DFT results

| Compound | Symmetry | Theory | ω_p [eV] | rms band velocity at the Fermi level [×10⁵ m/s] | ρ_0 × λ [×10⁻¹⁶ Ω m²] | Minimum unscreened plasma frequency [eV] | Maximum plasma frequency [eV] | ρλ product along the best axis [×10⁻¹⁶ Ω m²] | expt. |
|---|---|---|---|---|---|---|---|---|---|
| CaPtAl2 | R3m | r²SCAN | 5.33 | 7.80 | 13.9 | 4.64 | 5.65 | 13.2 | - |
| Ca2Rh4Sb3As | P-4m2 | r²SCAN | 3.50 | 4.15 | 17.7 | 1.57 | 4.14 | 12.8 | - |
| Ni₄Mg₄La₃ | Immm | r²SCAN | 2.96 | 3.51 | 21.3 | 2.64 | 3.48 | 17.2 | - |
| Zn₅Fe₂ | P4/mbm | r²SCAN | 2.82 | 3.24 | 20.8 | 2.36 | 3.58 | 13.2 | - |
| tetragonal pentavanadium trisilicide | - | r²SCAN | 2.00 | 1.93 | 26.6 | 1.91 | 2.17 | 26.6 | plasma energy 2.9 eV (Drude fit to optical constants) |
| InMg₃ | Pmmm | r²SCAN | 7.61 | 11.8 | 10.5 | 7.29 | 7.84 | 10.1 | - |
| Al₅RuNi₄ | P4/mmm | r²SCAN | 5.30 | 5.47 | 10.1 | 3.99 | 5.85 | 8.60 | - |
| Y2Ni5Cu5 | Pmmm | r²SCAN | 3.63 | 3.48 | 14.1 | 2.98 | 4.67 | 9.55 | - |
| AlZn₂Rh₄Mg | P4/mmm | r²SCAN | 6.33 | 7.45 | 9.46 | 6.26 | 6.37 | 9.27 | - |
| Cu₃NiLa₃ | Imm2 | r²SCAN | 3.31 | 3.48 | 16.7 | 2.83 | 3.66 | 14.4 | - |
| ScZrSb2 | R-3m | r²SCAN+rVV10 | 4.19 | 5.51 | 16.3 | 3.79 | 4.38 | 15.1 | - |
| Fe2CoRh | P4/mmm | r²SCAN | 5.81 | 4.92 | 9.83 | 5.60 | 6.19 | 9.82 | - |
| Co₈Mg | I4/mmm | r²SCAN | 5.43 | 4.62 | 10.3 | 5.34 | 5.60 | 6.80 | - |
| Ni₂Fe₃ | Immm | r²SCAN | 6.48 | 5.32 | 9.11 | 6.32 | 6.74 | 7.75 | - |
| Pt₆LaGe₃Si | P6̄m2 | r²SCAN | 2.74 | 4.54 | 34.2 | 2.43 | 3.28 | 21.0 | - |
| GaCu₃Ca₂ | P6₃/mmc | r²SCAN | 3.64 | 4.40 | 19.0 | 3.14 | 4.47 | 13.1 | - |